pyrargyrite (silver orthothioantimonite) | r²SCAN | cell volume per atom 22.8 Å3/atom; vs observed: volume = 21.94 Å³/atom (diffraction)
Sb₂BrClF₄ [Pm] | r2SCAN+rVV10 | cell volume per atom 21.9 Å3/atom
LiAl₂ [P4/nmm] | PBEsol | cell volume per atom 17.9 Å3/atom
RaPoO3 [R3c] | HSE06 | cell volume per atom 18.3 Å3/atom